DFT results

## Sr₄Ca₅(100) [I4/mmm], terminated by 2 Ca, with Sr beneath
r²SCAN results
work function Φ: 2.70 eV

## Pd16S7 [I-43m], (100) surface, ending in 2 S (out of 3 S) over 2 Pd
r²SCAN results
work function Φ: 5.34 eV

## D023 titanium trialuminide(101), terminated by half a layer of Al, with Al and Ti beneath
r²SCAN results
work function Φ: 4.36 eV

## TaCrMn [Imma], (011) surface, ending in Ta over Mn
r²SCAN results
work function Φ: 4.42 eV

## HfZrN(0001) [P3m1], Hf-terminated, with N beneath
r²SCAN results
work function Φ: 4.65 eV

## Y₆PtSe₂S₃(001) [C2/m], terminated by half a layer of S, with Y and Se beneath
r²SCAN results
work function Φ: 3.62 eV

## W2NiP3 [C2/m], (001) surface, ending in half a plane of P over P and W
r²SCAN results
work function Φ: 4.69 eV

## hcp Sc [P63/mmc], (10-10) surface, ending in Sc over Sc
r²SCAN results
work function Φ: 3.50 eV
measured: Sc (P63/mmc): work function = 3.5 eV